Computed values

monoclinic Pt4SrP6 in C2/c, Si on the P site (site 3 of 3), 1 in 24
functional: r²SCAN
lattice constant a: 8.338 Å
lattice constant b: 8.001 Å
lattice constant c: 11.50 Å
mean distance from the doped site to its 4 nearest neighbours: 2.381 Å
change in volume per atom: 0.338 %

trigonal S (sulphur) in P32, Be at a substitutional site (site 1 of 2), 1 in 27
functional: OFR2
remark: doubtful: it includes the strain energy of another functional's geometry
substitution energy: -0.08 eV

tetragonal ZnCo4Hf5 in P4/mmm
functional: MACE-MPA-0 (machine-learned potential)
bulk modulus: 136 GPa

cubic GaCo2Fe in Fm-3m
functional: PBEsol
net magnetic moment: 1.25 μB per atom
measured: saturation moment per atom = 1.292 μB

rhombohedral CoSc7Br12 in R-3, Hf on the Sc site (next to 5 Br and 1 Co), 7.14% Hf
functional: HSE06
calculated gap between filled and empty levels: 0.747 eV
net spin moment of the cell: 1 μB
largest spin moment on one atom: 0.654 μB

tetragonal In4AgLa5 (110) surface in P4/mmm, 10.4 Å film
functional: BEEF-vdW
work function: 3.08 eV

triclinic Bi2Ba5P in P-1
functional: BEEF-vdW
density of states within about 0.4 eV of the Fermi level: 0.603 states/eV per atom

tetragonal SnPb4SeTe4 (110) surface in I4mm, 9.5 Å film
functional: HSE06
calculated band gap: 1.02 eV

hexagonal Ga3Ru2Mg3 in P-62m
functional: r²SCAN
density of states within about 0.4 eV of the Fermi level: 0.455 states/eV per atom

Se2F in P1, Cl substituting for Se (site 4 of 4), 6.25% Cl
functional: LDA
net spin moment of the cell: 0.999 μB
largest spin moment on one atom: 0.527 μB

tetragonal ordered AlP0.4Sb0.6 in I-4m2
functional: r²SCAN
formation energy: -0.39 eV per atom

tetragonal Al5RhTi in P4/mmm, neutral vacancy on the Al sublattice (12-fold site), 28-atom cell, from the pure elements
functional: PBEsol
formation energy: 1.65 eV

monoclinic TaFeSr2O6 (010) surface in P21/c, 8.4 Å film
functional: HSE06
remark: not the ground state
electron affinity: 3.60 eV

kesterite Cu2ZnSnSe4 in I-4, W substituting for Sn, 1 in 5
functional: PBEsol+SOC
remark: doubtful: the moment doesn't fit the electron count, so bands are partly filled on this k-mesh
net spin moment of the cell: 1.888 μB
largest spin moment on one atom: 1.165 μB
largest orbital moment on one atom, in size: 0.166 μB

tetragonal Fe2RuZr3 (101) surface in P4/mmm, 9.0 Å film
functional: PBEsol
density of states within about 0.2 eV of the Fermi level: 0.854 states/eV per atom
largest spin moment on one atom: 0.736 μB

orthorhombic PtYSi in Pnma
functional: r²SCAN
lattice constant a: 7.022 Å
lattice constant b: 4.275 Å
lattice constant c: 7.443 Å